Calculated properties

When Ca2CoO3 (space group Immm) is calculated with PBEsol, the D_calc is 4.359 g cm⁻³, the mean NN distance is 2.011 Å, the unit-cell parameter a is 3.284 Å, the b-axis lattice constant is 3.598 Å, the c is 12.06 Å and the average nearest-neighbor distance at the 4-coordinate Co site is 1.860 Å.
We ran PBEsol on LaSnO₂Br (space group #107) and found that its Debye temperature derived from elastic moduli is 269.8 K.
We ran r2SCAN on HfSnS₂Te₂ (space group #74) and found that its average volume per atom is 28.1 Å³ per atom.
We ran r2SCAN on Mg₄Zn₃Se₅Te₂ (space group #160) and found that its heat of formation is -0.91 eV atom⁻¹.
We ran HSE06 on Rh2CoPtAl4 (space group R-3m) (+1% biaxial strain in the (0001) plane) and found that its net magnetic moment μ is 0.23 μ_B/atom.
When C₄H₄FN₃O (space group #14) is calculated with HSE06+D3, the average volume per atom is 9.4 Å³ per atom. Experimentally, it has a volume of 9.46 Å³/atom (150 K, diffraction).
We ran LDA on InAl₃AsSb₃ (space group #160) and found that its average volume per atom is 28.5 Å³ per atom.
When Sc5SnTe4 (space group I4/m) is calculated with OFR2 (remark: doubtful: it includes the strain energy of another functional's geometry), the heat of formation is -1.13 eV atom⁻¹.
When Ta7Pt6 (space group R-3m) (-1% uniaxial strain along [11-20]) is calculated with MACE-MPA-0 (machine-learned potential), the strain energy is 1.477 meV per atom and the longitudinal stress in uniaxial tension (+) or compression (−) is -2.887 GPa.
We ran HSE06 on Mg₂GeSn₃O₆ (space group #8) and found that its calculated direct gap E_g,dir is 2.472 eV and its hole effective mass m_h* harmonically averaged over directions is 1.308 m_e.
When Cd₂SnSSe₂ (space group #164) is calculated with AM05, the density of states N(E) averaged over approximately E_F ± 0.2 eV is 0.093 states/eV per atom.
When ScPtSi (space group #109) is calculated with MACE-MPA-0 (machine-learned potential), the elastic stiffness constant C11 is 106.8 GPa, the elastic stiffness constant C12 is 110.5 GPa, the elastic stiffness constant C13 is 117.5 GPa, the elastic stiffness constant C33 is 236.5 GPa and the elastic stiffness constant C44 is 36.73 GPa.
When Mg₃Cd₃S₄Se₂ (space group #156) is calculated with r2SCAN0, the calculated band gap E_g is 3.37 eV.
We ran r2SCAN on SrRuFeO₆ (space group #163) ((0001) in-plane biaxial strain of -4.5%) (remark: doubtful: two programs disagree under PBEsol) and found that its maximum site-projected spin moment is 2.420 μ_B and its strain energy is 44.01 meV per atom.
We ran SevenNet-l3i5 (machine-learned potential) on MnNi₆Zn (space group #123) (remark: without LO-TO splitting) and found that its highest phonon wavenumber at q = 0 (without LO–TO splitting) is 273 cm^-1.
When Ta₂NbMo₃ (space group #166) is calculated with HSE06, the elastic stiffness constant C33 is 365.2 GPa, the elastic stiffness constant C44 is 74.82 GPa, the Poisson's ratio (Voigt–Reuss–Hill average) is 0.342, the polycrystalline longitudinal sound velocity is 5.448 km s⁻¹, the polycrystalline shear wave velocity is 2.673 km s⁻¹ and the Debye temperature derived from elastic moduli is 346.3 K.
We ran HSE06 on Y₂CoPt (space group #123) and found that its bulk modulus B is 89 GPa.
We ran PBEsol on Hf₂WPt (space group #123) and found that its density of states N(E) averaged over approximately E_F ± 0.2 eV is 0.669 states/eV per atom, its ⟨v_F⟩ is 4.571 10⁵ m/s, its polycrystalline shear modulus in the Voigt-Reuss-Hill approximation is 72.55 GPa, its Hill Young's modulus E_H is 193.7 GPa, its elastic stiffness constant C11 is 276.7 GPa and its elastic stiffness constant C12 is 176.3 GPa.
When YBrClI (space group P-1) (+1% uniaxial strain along [010]) is calculated with RS-DDH, the calculated band gap E_g is 4.24 eV.
When C₉H₇N₃OS (space group #2) is calculated with r2SCAN+D3(BJ), the heat of formation is -0.13 eV atom⁻¹.
We ran rev-vdW-DF2 on CO2 (space group Pa-3) (+1.5% uniaxial strain along [110]) and found that its CBM effective mass is 0.72 m_e.
When MnRu5Ga4 (space group P4/mmm) is calculated with MACE-MPA-0 (machine-learned potential), the lowest Γ-point phonon frequency excluding acoustic modes (imaginary reported as negative) is 66.68 cm^-1.
We ran PET-OMat-S (machine-learned potential) on Hf2Ir2Co2InGa (space group P-4m2) and found that its elastic stiffness constant C44 is 66.22 GPa, its Poisson's ratio (Voigt–Reuss–Hill average) is 0.330, its polycrystalline longitudinal sound velocity is 4.262 km s⁻¹, its polycrystalline shear wave velocity is 2.149 km s⁻¹ and its Debye temperature derived from elastic moduli is 284.5 K.
When MoO₃ (molybdenum trioxide) (space group #63) is calculated with TASK, the calculated direct gap E_g,dir is 1.433 eV. Experiment gives MoO3 (orthorhombic alpha-MoO3, Pnma) a smallest direct gap of 3.2 eV (nanostructure, diffuse reflectance spectroscopy).